First-principles data

At the DFT (LDA) level, Ga-III (space group I4/mmm) shows a volume per atom of 17 Å3/atom. Experiment gives Ga (Cmcm) a volume of 18.63 Å³/atom (220 K, diffraction).

According to DFT-PBEsol, bridgmanite (magnesium metasilicate) ([100] axis strained uniaxially by -0.75%) has a maximum distance from Si to its first-shell neighbors of 1.810 angstrom and a mean transverse normal strain of 0.177 %.

According to DFT-PBEsol, Ti3Al3C5 (space group P63/mmc, No. 194) (ε_biax = +2% in the (0001) plane) has a volume per atom of 11 Å3/atom.

According to MACE-MPA-0 (machine-learned potential), platinum ditelluride (PtTe2) (space group P-3m1, No. 164) ((10-10) biaxial strain, ε_∥ = -1.5%, ε_⊥ = 0) (remark: without LO-TO splitting) has a highest-frequency Γ mode without LO–TO splitting of 162 cm^-1.

At the WC level, Ru2Co2PdNi3 (space group Pmm2, No. 25) shows a magnetic moment per atom of 0.7 μB per atom.

According to DFT (LDA), La2ScTiO6 (space group Fm-3m) (remark: doubtful: it includes the strain energy of another functional's geometry) has a ΔE_f of -3.7 eV/atom.

At the DFT-PBE level, a two-dimensional structure of SnGeSe2 (remark: doubtful) shows an electron affinity of 3.7 eV.

At the GFN1-xTB (tight binding) level, Ga2AlAs3 (space group Imm2) (+2% biaxial strain in the (001) plane) shows a volume per atom of 24 Å3/atom.

According to PET-OMat-S (machine-learned potential), δ-titanium dihydride (ε_biax = -2.25% in the (110) plane) has a ΔE vs. the undeformed cell of 1.738 meV atom⁻¹ and a ⟨σ_∥⟩ (tension positive) of -2.127 GPa.

According to DFT-PBE, Pb8S2Se3Te3 (space group Pmm2, No. 25) ([001] axis strained uniaxially by +1%) (remark: doubtful) has a directional harmonic mean hole mass ⟨1/m_h*⟩⁻¹ of 0.437 m_0.

At the DFT-PBE level, Ru2N (space group R-3m, No. 166) (+3.6% [0001]/[1-100] shear strain) shows a DOS near E_F (about ±0.2 eV) of 1.089 states/eV per atom, a mean Fermi velocity ⟨v_F⟩ of 4.217 10⁵ m/s, a ΔE vs. the undeformed cell of 1.769 meV atom⁻¹ and a shearing stress of 1.386 GPa.

At the PET-OMat-S (machine-learned potential) level, Pt4Ga7Al (space group Amm2, No. 38) shows a G_VRH of 21.83 GPa and a VRH-averaged elastic modulus E of 60.91 GPa.

According to DFT (LDA), BiRuO3 (space group P4mm) (at 10 GPa) has a volume per atom of 12 Å3/atom.

At the GW (G0W0@LDA) level, zinc-blende SiGe (space group F-43m) (-1% biaxial strain in the (001) plane) shows a theoretical E_g (direct) of 2.339 eV.

At the DFT-PBE level, MgCr4O8 (space group F-43m) (-1% biaxial strain in the (001) plane) shows a mass per unit volume of 4.167 g/cm³, an avg. NN distance r_NN of 1.943 angstrom, a shortest bond length from O to its first coordination sphere of 1.925 angstrom, a maximum distance from O to its first-shell neighbors of 2.006 angstrom and an out-of-plane strain ε_⊥ for the (001) orientation of 1.088 %.

According to DFT-PBE, Re4S5SeTe2 (space group P3m1, No. 156) has a DOS near E_F (about ±0.4 eV) of 0.747 states/eV per atom.

At the HSE06@PBE level, HgZnS2 (space group P3m1) (+1% biaxial strain in the (10-10) plane, other dimensions held) shows a theoretical E_g (direct) of 1.368 eV.

At the DFT-PBEsol level, cesium hexafluoroniobate (CsNbF6) (space group R-3, No. 148) ([0001] axis strained uniaxially by -1%) shows a unit-cell edge length a of 7.991 angstrom, a lattice constant c of 8.052 angstrom, a mass per unit volume of 3.802 g/cm³, an avg. NN distance r_NN of 2.057 angstrom, a shortest bond length from Nb to its first coordination sphere of 1.905 angstrom and a maximum distance from Nb to its first-shell neighbors of 1.905 angstrom. In experiments on unstrained CsNbF6 (R-3), a = 7.866, c = 8.162 Å (diffraction).

At the SevenNet-l3i5 (machine-learned potential) level, Fe5Co2Pt2Ni (space group P4/mmm, No. 123) (remark: doubtful: it relaxed to a cell whose proportions differ from the given one's by over 8%) shows a ΔE_f of -0.1 eV/atom.

According to DFT-PBE, Sc3Co9Sn3Si2 (space group P-62m, No. 189) has a magnetic moment per atom of 0.0 μB per atom.

According to DFT-PBEsol, CoNi3Si4 (space group R3, No. 146) has a volume per atom of 11 Å3/atom.

According to DFT-PBE, CdCu5O6 (space group Cm, No. 8) (remark: doubtful) has a ΔE_f of -0.6 eV/atom.

According to DFT (LDA), Ca2Cd3Si (space group R-3m, No. 166) has a theoretical energy band gap of 0.0 eV.

According to MACE-MPA-0 (machine-learned potential), Ba2GaTaO6 (space group P4/mmm) (remark: without LO-TO splitting) has a highest-frequency Γ mode without LO–TO splitting of 675 cm^-1.

At the DFT (LDA) level, a two-dimensional structure of BO2N (uniaxial strain of +1% in the sheet plane, transverse to the shortest primitive vector, no Poisson relaxation) shows a ΔE vs. the undeformed cell of 0.595 meV atom⁻¹ and a uniaxial stress (tension positive) of 1.423 N/m.

According to rev-vdW-DF2, t-hafnium dioxide (ε_biax = +1.5% in the (001) plane) has a ΔE vs. the undeformed cell of 9.144 meV atom⁻¹ and a ⟨σ_∥⟩ (tension positive) of 8.787 GPa.

At the DFT-PBE level, RuIr (space group P-6m2, No. 187) (fixed LiIr cell) (remark: doubtful) shows a DOS near E_F (about ±0.2 eV) of 0.945 states/eV per atom.

At the DFT-r2SCAN level, ZnIn2GeO6 (space group P-6m2, No. 187) shows a ΔE_f of -1.7 eV/atom.

According to DFT-r2SCAN, TiMoN (space group Fdd2, No. 43) has a DOS near E_F (about ±0.4 eV) of 0.667 states/eV per atom and an energy relative to the ordered Imma structure of 2.423 meV atom⁻¹.

At the PET-MAD-S 1.6+D3(BJ) (machine-learned potential) level, In2SeS (space group Pm, No. 6) (Pm-ordered, unlike-pair fraction 56%) shows a relative energy vs. the Pm ordering with 50% heteroatomic pairs of -1.559 meV atom⁻¹.

According to HSE06@PBE, Na2GaAlO4 (space group C2/m, No. 12) has a theoretical energy band gap of 5.5 eV.

According to PBE+D3(BJ), W3MoSe6Te2 (space group Pm, No. 6) has a shortest bond length from Se to its first coordination sphere of 2.533 angstrom and a maximum distance from Se to its first-shell neighbors of 2.546 angstrom.